DFT results

Q: What does AM05 give for gamma-Ni2SiO4 (+2.4% biaxial strain in the (111) plane)?
A: The highest spin magnetic moment among all atomic sites is 1.552 μ_B.
Measurements on unstrained Ni2SiO4 (Pnma) find an ordered moment of 2.03 μB (for Ni, 2 K, neutron powder diffraction).

Task: estimate the PBEsol result for AuInCr4S8 (F-43m, No. 216) (spins alternating (001) planes).
Answer: highest spin magnetic moment among all atomic sites 2.461 μ_B and total energy with respect to the ferromagnetically initialized calculation 29.10 meV per Cr atom

Q: What does r²SCAN give for RbPtVF6 (Imma)?
A: The highest spin magnetic moment among all atomic sites is 1.810 μ_B.

Q: What does PBE give for NaCrO2 (C2/m) (+2.25% shear strain between [010] and [001])?
A: The highest spin magnetic moment among all atomic sites is 2.733 μ_B, the strain energy per atom is 0.923 meV atom⁻¹ and the σ_shear is 1.264 GPa.

Q: What does HSE03 give for PdCrO2 (C2/m) (+3% uniaxial strain along [010], other dimensions held)?
A: The highest spin magnetic moment among all atomic sites is 2.359 μ_B.
As measured, unstrained PdCrO2 (delafossite, R-3m) has an ordered moment of 2.2 μB (single crystal, for Cr, 2 K, single-crystal neutron diffraction).

Task: estimate the rev-vdW-DF2 result for BiMnO3 (P4mm).
Answer: highest spin magnetic moment among all atomic sites 3.299 μ_B
In experiments on BiMnO3 (monoclinic perovskite, C2), the ordered moment is 3.2 μB (for Mn, 20 K, neutron powder diffraction).

Q: What does TASK give for MnZn3SeTe3 (Amm2) (at 4 GPa)?
A: The highest spin magnetic moment among all atomic sites is 4.393 μ_B.

Task: estimate the PBE+U result for Na2Fe2Ge2O7 (Ama2, No. 40).
Answer: highest spin magnetic moment among all atomic sites 3.710 μ_B